Within PET-OMAD-S (machine-learned potential), ZnCd4S2Se3 (R3m) (+2% biaxial strain in the (0001) plane, other dimensions held) (remark: without LO-TO splitting) is found to have an ω_max(Γ) of 279 cm^-1.
NaAgIn2S4 (I-4) (using the NaAgGa2S4 cell parameters) was studied in r²SCAN (remark: without LO-TO splitting), where its ω_max(Γ) equals 383 cm^-1.
Within PBEsol, Na4IrO4 (C2/m) (remark: without LO-TO splitting) is found to have an ω_max(Γ) of 740 cm^-1.
Within PBEsol, Mo3Ru2Cu (P4/mmm) (remark: without LO-TO splitting) is found to have an ω_max(Γ) of 236 cm^-1.
Fe2AlSi (P4/mmm) (-3.6% (100) biaxial strain, out-of-plane dimension fixed) was studied in LDA (remark: without LO-TO splitting), where its ω_max(Γ) equals 465 cm^-1.
Within PET-OMAD-S (machine-learned potential), Y2InAl (Amm2) (remark: without LO-TO splitting) is found to have an ω_max(Γ) of 277 cm^-1.
Hg5S3SeTe (R3m) was studied in r²SCAN (remark: without LO-TO splitting), where its ω_max(Γ) equals 269 cm^-1.
Within HSE06, Al5P3As2 (R3m) (remark: without LO-TO splitting) is found to have an ω_max(Γ) of 467 cm^-1.
In3GaSeS3 (Pm) (-3% biaxial strain in the (001) plane) was studied in HSE06 (remark: without LO-TO splitting), where its ω_max(Γ) equals 352 cm^-1.
GaGe3C3N (Pm) (using the GaSi3C3N cell parameters) was studied in PBEsol (remark: without LO-TO splitting), where its ω_max(Γ) equals 885 cm^-1.
Within PBEsol, MgScIrGe (F-43m) (remark: without LO-TO splitting) is found to have an ω_max(Γ) of 326 cm^-1.
ScVO4 (scandium vanadate) (P2/c) (external pressure of 6 GPa) was studied in PBEsol (remark: without LO-TO splitting), where its ω_max(Γ) equals 866 cm^-1. When ScVO4 (I41/a) at ambient pressure is measured, the highest zone-centre phonon is 826.1 cm⁻¹ (powder, Raman).
Within r²SCAN, BaMgZnAl (F-43m) (external pressure of 1.5 GPa) (remark: without LO-TO splitting) is found to have an ω_max(Γ) of 200 cm^-1.
m-hafnium oxide (external pressure of 2 GPa) was studied in PBEsol (remark: without LO-TO splitting), where its ω_max(Γ) equals 761 cm^-1. When HfO2 (monoclinic, P21/c) at ambient pressure is measured, the highest zone-centre phonon is 774 cm⁻¹ (highest Raman-active mode, Raman spectroscopy).
Within r²SCAN, Ca4MgTe5 (Immm) (+1% biaxial strain in the (001) plane) (remark: without LO-TO splitting) is found to have an ω_max(Γ) of 213 cm^-1.
Within r²SCAN+D3(BJ), N3SO2F (Cc) (at 1.5 GPa) (remark: without LO-TO splitting) is found to have an ω_max(Γ) of 2287 cm^-1.